Calculated properties

ZnBi2SiO6 (space group R3); MACE-MPA-0 (machine-learned potential); mean atomic volume: 12.0 Å³ per atom
vacancy-ordered double perovskite Cs2HfCl6; TPSS; mean atomic volume: 35.5 Å³ per atom
quartz (SiO2) (space group P3221, No. 154), at 10 GPa; CHGNet 0.3.0+D3(BJ) (machine-learned potential); mean atomic volume: 10.4 Å³ per atom [experiment: SiO2 (P3221) at ambient pressure: volume 12.56 Å³/atom (298 K, diffraction)]
tetragonal Cu2ZnZrS4 (space group I-42m, No. 121), -0.75% uniaxial strain along [001]; PBEsol; mean atomic volume: 19.3 Å³ per atom
tetragonal Co2Ag (space group I4/mmm, No. 139); PBEsol; mean atomic volume: 12.6 Å³ per atom
rhombohedral InGaS3 (space group R32, No. 155); MACE-MPA-0 (machine-learned potential); mean atomic volume: 20.7 Å³ per atom
HgPbSTe (space group R3m); LDA; mean atomic volume: 28.5 Å³ per atom
hexagonal SbVTe4 (space group P-6m2, No. 187); LDA; mean atomic volume: 26.3 Å³ per atom
FeB-type TiSi, -1.5% biaxial strain in the (010) plane; PBEsol; mean atomic volume: 14.2 Å³ per atom
zinc-blende SrO; rigid-ion Morse (force field); mean atomic volume: 23.2 Å³ per atom [experiment: SrO (Fm-3m): volume 17.18 Å³/atom (diffraction)]
YScSb4 (space group Amm2); PET-OMat-S (machine-learned potential); mean atomic volume: 26.0 Å³ per atom
orthorhombic HfTa3O8 (space group Pmmm, No. 47), -4.5% uniaxial strain along [010]; PET-MAD-S 1.6 (machine-learned potential); mean atomic volume: 11.6 Å³ per atom
orthorhombic NaLaTi2Se6 (space group Amm2, No. 38); rSCAN; mean atomic volume: 25.4 Å³ per atom
trigonal K2GeF6 (space group P-3m1, No. 164), +0.75% uniaxial strain along [0001]; LDA; mean atomic volume: 12.9 Å³ per atom [experiment: unstrained K2GeF6 (P-3m1): volume 14.13 Å³/atom (diffraction)]
A15 Mo3Al (space group Pm-3n); PET-OMAD-S (machine-learned potential); mean atomic volume: 14.9 Å³ per atom
Ge5C3 (space group Cm), +1.5% biaxial strain in the (001) plane; PBEsol; mean atomic volume: 14.7 Å³ per atom